DFT results

compound, symmetry, case, theory, remark, result, measured
rhombohedral CNH6F, No. 160, +0.5% equibiaxial strain in (0001), DD-r2SCANH, -, calculated energy gap 11.34 eV, -
trigonal hafnium platinum sulfide (HfPtS4), No. 164, -, r2SCAN+D3(BJ), -, lowest Γ-point phonon frequency excluding acoustic modes (imaginary reported as negative) 27.17 1/cm, -
Sn2SeS, I41/amd, -, BEEF-vdW, -, average volume per atom 27.3 Å³/atom, -
Ba2AgSb, R3m, -, DFT-PBEsol, -, Debye characteristic temperature from elastic data 127.4 K, -
cubic ordered ScAl0.5In0.5, No. 225, using the Sc2ZnIn cell parameters, HISS, without LO-TO splitting, highest-frequency Γ mode without LO–TO splitting 259 1/cm, -
Ag4Al, I4/m, -, PET-OMAD-S (machine-learned potential), -, average volume per atom 16.2 Å³/atom, -
Hf6NiSb2, P-62m, -, WC, -, calculated energy gap 0.00 eV, -
orthorhombic Y2MnCo2 intermetallic, No. 71, -, DFT-PBEsol, -, electronic density of states near the Fermi level (within about 0.2 eV) 1.126 states/eV per atom; electron spin polarization in an energy window around EF -24.57 %; polycrystalline shear modulus in the Voigt-Reuss-Hill approximation 28.89 GPa; Hill-averaged Young's modulus 78.82 GPa; largest atomic spin magnetic moment 2.376 μ_B; Poisson's ratio (Hill) 0.364, -
hexagonal AsNa2PRb4, No. 187, -, DFT-HSE06, -, lowest Γ-point phonon frequency excluding acoustic modes (imaginary reported as negative) 47.32 1/cm, -
cubic ScNbCo4 intermetallic, No. 216, -, DFT-HSE06, -, lowest Γ-point phonon frequency excluding acoustic modes (imaginary reported as negative) 50.58 1/cm, -
SrIr2As2, I4/mmm, -, DFT-r2SCAN, without LO-TO splitting, highest-frequency Γ mode without LO–TO splitting 266 1/cm, -
monoclinic CdCu2SSe3Sn, No. 8, -, MACE-MPA-0 (machine-learned potential), -, bulk elastic modulus 52 GPa, -
rhombohedral erbium aluminate, No. 167, -, DFT-r2SCAN, -, average volume per atom 10.0 Å³/atom, -
tetragonal TaVTi4Ga2 intermetallic, No. 139, -, PBEsol+DMFT, -, largest local d moment surviving at long times in the paramagnet 1.247 μ_B; largest equal-time local magnetic moment of any d shell 2.199 μ_B; ratio of the quasiparticle effective mass to the band mass 1.639, -
rhombohedral B6C, No. 166, -, vdW-DF-C09, -, electronic density of states near the Fermi level (within about 0.4 eV) 0.163 states/eV per atom, -
copper molybdate-III, No. 2, -, DFT-r2SCAN, not the ground state, b-axis length 4.858 angstrom; cell length c 5.874 angstrom; density 5.562 g/cm³; mean nearest-neighbour (NN) spacing 1.834 angstrom; shortest Mo–X distance (X in the first shell) 1.756 angstrom; maximum first-shell Mo–neighbour separation r_max 2.321 angstrom, "a = 4.737, b = 4.872, c = 5.864 Å (crystal structure determination, on the paper's own axes)"
monoclinic yttrium indium copper oxide (Y2InCu3O6), No. 12, -, DFT-PBEsol, -, average electronic part of the relative permittivity 5.241; zero-frequency electronic refractive index (directional average) 2.289, -
rhombohedral rubidium yttrium iodide (Rb3YI6), No. 148, -, DFT-HSE06, -, lattice parameter a 9.196 angstrom; cell length c 21.46 angstrom; density 3.508 g/cm³; mean nearest-neighbour (NN) spacing 3.234 angstrom; average nearest-neighbor distance around Rb (CN = 6) 3.735 angstrom, -
β-silicon nitride, -, +2% uniaxial deformation along [0001], DFT-PBEsol, -, "lowest Γ-point phonon frequency excluding acoustic modes (imaginary reported as negative) 169.8 1/cm; directionally averaged lattice thermal conductivity κL at room temperature 155.1 W/(m·K); κL (⊥ c, 300 K) 105.5 W/(m·K); lattice contribution to the c-axis thermal conductivity at room temperature 254.4 W/(m·K); mean κ_lat of the monoisotopic crystal at room temperature 161.9 W/(m·K)", "unstrained Si3N4 (P63/m): thermal conductivity 30 W/(m K) (ceramic, hot-pressed, average of commercial grades), thermal conductivity 69 W/(m K) (in the basal plane, 300 K); unstrained Si3N4 (β, P63/m): thermal conductivity 180 W/(m K) (along c, from thermal diffusivity)"
SnGeN2, I-42d, -, TPSS, doubtful: it includes the strain energy of another functional's geometry, formation energy from the elements 0.32 eV atom⁻¹, -
hexagonal hafnium bismuth nitride (Hf2BiN), No. 194, -, DFT-HSE06, -, electronic density of states near the Fermi level (within about 0.2 eV) 0.332 states/eV per atom; polycrystalline shear modulus in the Voigt-Reuss-Hill approximation 61.00 GPa; Hill-averaged Young's modulus 161.5 GPa; elastic tensor component C11 211.1 GPa; elastic tensor component C12 139.3 GPa; elastic tensor component C13 103.5 GPa, -
MgHfCuZn, F-43m, -, SCAN, -, average volume per atom 16.0 Å³/atom, -
B2AsN, P-4m2, "+1.5% biaxial strain in the (001) plane, other dimensions held", DFT (LDA), -, lowest Γ-point phonon frequency excluding acoustic modes (imaginary reported as negative) 312.5 1/cm, -
triclinic AsCuO4Pb, No. 2, -0.75% equibiaxial strain in (001), DFT-HSE06, -, calculated energy gap 3.33 eV, -
hexagonal InNi3, -, +4.5% equibiaxial strain in (11-20), DFT-PBEsol, -, magnetic moment per atom 0.13 Bohr magnetons per atom, -
hexagonal Nb3Co2Al3 intermetallic, No. 189, using the Nb3Co2In3 cell parameters, DFT (LDA), -, electronic density of states near the Fermi level (within about 0.2 eV) 1.106 states/eV per atom; largest atomic spin magnetic moment 0.000 μ_B, -
hexagonal titanium tantalum nitride (TiTa3N4), No. 187, -, DFT (LDA), -, formation energy from the elements -1.51 eV atom⁻¹, -
D022 Ni3V, -, -, PBEsol+DMFT, -, largest local d moment surviving at long times in the paramagnet 0.256 μ_B; largest equal-time local magnetic moment of any d shell 1.909 μ_B; ratio of the quasiparticle effective mass to the band mass 1.414, -
trigonal hafnium titanium vanadium nitride (HfTiVN3), No. 156, -1.6% equibiaxial strain in (0001), DFT-HSE06, -, calculated energy gap 0.00 eV, -
tetragonal GeMg2Sb4Si, No. 82, -, DFT-PBEsol, -, bulk elastic modulus 45 GPa, -
cubic perovskite SrFeO3, Pm-3m, +1.5% uniaxial strain along [001], DFT-HSE06, -, magnetic moment per atom 0.80 Bohr magnetons per atom, "unstrained SrFeO3 (Pm-3m): saturation moment per atom 0.7 μB (in a saturating field, 4 K, pulsed-field magnetization along [111])"
CoNiAl2, P4/mmm, on the lattice of CoNiZn2, PET-OMat-S (machine-learned potential), -, lowest Γ-point phonon frequency excluding acoustic modes (imaginary reported as negative) 146.0 1/cm, -